With LDA, we obtain for β-SrBr2 (space group No. 225) a mean atomic volume of 31.2 Å3/atom. Experiment gives SrBr2 (P4/n) a volume of 32.08 Å³/atom (diffraction).
With SevenNet-0 (machine-learned potential), we obtain for Sn2ClF5 (space group No. 107) a mean atomic volume of 23.0 Å3/atom.
With GGA-PBEsol, we obtain for CGe2Si5 (space group No. 121) a mean atomic volume of 17.6 Å3/atom.
Calculations on AgAuCd2Ga2Te6 (space group No. 1) with HSE yield a mean atomic volume of 32.1 Å3/atom.
With r²SCAN+SOC, we obtain for Ti2VBi (space group P4/mmm) a mean atomic volume of 17.7 Å3/atom.
Calculations on TiW2MoSi8 (space group No. 47) with r²SCAN yield a mean atomic volume of 13.5 Å3/atom.
With LDA, we obtain for ordered Ga0.5Al0.5Sb (space group No. 156) a mean atomic volume of 28.0 Å3/atom.
With BEEF-vdW, we obtain for Mo3Pt (space group No. 10) a mean atomic volume of 15.9 Å3/atom. In experiments on Mo3Pt (Pm-3n), the volume is 15.50 Å³/atom (diffraction).
Calculations on HgTaPd (space group No. 129) with HSE yield a mean atomic volume of 18.4 Å3/atom.
Calculations on HfRuIrAl (space group No. 216) (under uniaxial strain of +1% in the [111] direction) with HSE yield a mean atomic volume of 15.1 Å3/atom.
Calculations on MoIr (space group No. 123) with SCAN yield a mean atomic volume of 14.4 Å3/atom. Measurements on MoIr (Pmma) find a volume of 14.64 Å³/atom (diffraction).
With rVV10, we obtain for WSeTe (space group C2/m) a mean atomic volume of 24.6 Å3/atom.
Calculations on Hf2SnS4TeSe (space group No. 8) with r²SCAN+D3(BJ)-ATM+SOC yield a mean atomic volume of 25.8 Å3/atom.
With HSE, we obtain for HfZr2Ti3Nb3Pd3 (space group No. 35) a mean atomic volume of 17.8 Å3/atom.
With MS2, we obtain for HfPdGe (space group No. 216) a mean atomic volume of 18.6 Å3/atom.
With LAK, we obtain for CdBr2 (space group Fm-3m) a mean atomic volume of 29.1 Å3/atom.